Computed values

[r2SCAN+rVV10] K2SnGeF6 (Pm): volume = 18.2 Å³/atom
[r2SCAN+U+rVV10] potassium iron chloride K3Fe2Cl9 (P-3m1): magnetic moment = 0.00 Bohr magnetons per atom
[r²SCAN] barium gold arsenide Ba2AuAs (Amm2): magnetic moment = 0.00 Bohr magnetons per atom
[r2SCAN+rVV10] cobalt oxyhydroxide (CoO(OH)) (Fdd2): volume = 6.7 Å³/atom; vs experimental value: CoO(OH) (P63/mmc): volume = 7.77 Å³/atom (diffraction)
[r2SCAN0] thallium yttrium fluoride TlY2F7 (Cmmm): enthalpy of formation = -4.05 eV per atom
[r2SCAN+rVV10] Na2SiN2 (Ibam): enthalpy of formation = -0.81 eV per atom
[HSE] LaHSe (P-6m2): calculated band gap = 2.66 eV
[r²SCAN] Co2Fe2As3S5 (P1): enthalpy of formation = -0.39 eV per atom
[r²SCAN] Li2NiCu2Zn intermetallic (C2/m): magnetic moment = 0.00 Bohr magnetons per atom
[GGA-PBE] CsAsO3 (Pbcm): calculated density = 3.48 g/cm3, formation energy ΔEcp relative to the most competing phases = -43 meV atom⁻¹, atomisation energy per atom = 4.13 eV per atom
[r²SCAN] barium copper fluoride BaCuF4 (Cmc21): calculated density = 5.34 g/cm3, formation energy ΔEcp relative to the most competing phases = 0 meV atom⁻¹, atomisation energy per atom = 4.61 eV per atom
[HSE] Ag2CdSnSe4 (I-4): calculated minimum direct energy gap = 0.88 eV
[r2SCAN+U] LiCrCl2F (C2/c): maximum altermagnetic splitting ΔE_max = 0.15 eV, mean altermagnetic spin-splitting energy ⟨ΔE⟩ = 0.022 eV, stabilization energy of the best altermagnetic state over the best non-altermagnetic state = 0.0 meV per magnetic atom
[GGA-PBE] HoAu intermetallic (Cmcm): shear modulus = 18 GPa, Young's modulus E = 50 GPa
[G₀W₀@r2SCAN] vacancy-ordered double perovskite potassium hexabromopalladate(IV), start: r²SCAN: minimum direct band gap Eg (G0W0 on r2SCAN) = 2.04 eV, energy difference between the lowest direct and fundamental quasiparticle gaps (G₀W₀, r²SCAN starting point) = 0.02 eV
[r2SCAN+rVV10] barium cobalt selenide BaCoSe2 (C2/c): volume = 26.8 Å³/atom